With Boltzmann equation in r2SCAN+rVV10, we obtain for In5As3S3 (space group Pmm2) a proportion of κL due to wave-like phonon tunnelling at 300 K (Boltzmann equation, r2SCAN) of 1.94 %, a highest-to-lowest directional ratio of lattice thermal conductivity κl at 300 K obtained by solving the BTE with r2SCAN force constants of 2.72, a minimum over directions of the lattice thermal conductivity κl at 300 K from r2SCAN Boltzmann transport of 2.32 W/mK, an average relative linewidth ⟨Γ/ω⟩ at 300 K from the r2SCAN phonon Boltzmann equation of 1.70 % and a Tr(κL)/3 at 300 K from DFT (r2SCAN) and the Boltzmann transport equation of 4.00 W/mK.

With DFT (r2SCAN), we obtain for CrS (space group Cccm) a magnetization M of 0.00 μB per atom.

With hybrid DFT (HSE06), we obtain for BaSnGeSbAs (space group Pm) an average volume per atom of 31.5 A^3/atom.

Calculations on Ti2TeO6 (space group C2) with r2SCAN+rVV10 yield a D_calc of 4.79 g/cm3, a ΔE vs. competing phases of 48 meV/atom and a cohesive energy per atom of 5.86 eV atom⁻¹.

With r2SCANh, we obtain for Lu2W3O12 (space group Pba2) an ε∞ of 3.09, a lowest optical phonon frequency at Γ of 40 cm^-1 and a highest zone-centre vibrational frequency including the LO shift of 1035 cm^-1.

With DFT (r2SCAN), we obtain for Mg4CdS5 (space group I-4m2) a bulk modulus B of 60 GPa.

Calculations on LaAl3O6 (space group C2/m) with hybrid DFT (HSE06) yield a calculated energy gap of 5.99 eV.

Calculations on Mg2CdZnTe4 (space group Cm) with hybrid DFT (HSE06) yield a calculated minimum direct energy gap of 2.25 eV and a calculated band gap with SOC of 1.98 eV.

With DFT (r2SCAN), we obtain for SrMg2(PO4)2 (space group P-3) a D_calc of 2.92 g/cm3, a ΔE vs. competing phases of 24 meV/atom and a cohesive energy per atom of 5.59 eV atom⁻¹.

Experiment gives PbMoO4 (I41/a) a thermal conductivity of 1.5 W/(m K) (295 K, quoted from Pinnow et al.). Calculations on wulfenite (PbMoO4) (space group I41/a) (temperature: 300) with DFT (PBEsol) yield a largest principal value of the PBEsol BTE lattice thermal conductivity tensor at 300 K of 1.43 W/mK, a directionally averaged isotopically pure lattice thermal conductivity κ_lat at 300 K from the Boltzmann transport equation with the PBEsol functional of 1.38 W/mK, a four-phonon scattering fraction for heat-carrying phonons at 300 K (BTE, PBEsol) of 14.6 %, a phonon mean free path at 50% cumulative lattice thermal conductivity at 300 K (BTE, PBEsol) of 5.9 nm, a phonon thermal conductivity in the a direction at 300 K from the BTE with PBEsol force constants of 1.43 W/mK and a κph,b (300 K, PBEsol BTE) of 1.43 W/mK.

Calculations on ScZr2 (space group P6/mmm) (spin-orbit: if heavy) with isotropic Eliashberg theory in r2SCAN yield a Tc from the isotropic Eliashberg equations using r2SCAN with any SOC correction applied of 7.3 K.

With r2SCAN+rVV10, we obtain for LuTe2S (space group Cmcm) an average volume per atom of 26.0 A^3/atom.

With DFT (r2SCAN), we obtain for Zr3BN (space group Cmcm) a rigidity modulus of 93 GPa and a Young's modulus of elasticity of 236 GPa.

Calculations on FeCrO3 (space group R3c) with the RPA on the spins' coupling (on r2SCAN+U's orbitals) yield an energy of antiparallel relative to parallel spins in the random phase approximation of -131 meV per magnetic atom.

Calculations on Au5InSi (space group P4/mmm) with DFT (r2SCAN) yield a bulk modulus B of 129 GPa.

Measurements on SnO (P4/nmm) find an ionisation energy of 4.65 eV (film, p-type, measured in air, photoelectron spectroscopy in air). With r2SCAN+rVV10, we obtain for the (10-10) surface of SnO (space group P31c) a valence band maximum below the vacuum level of 5.25 eV.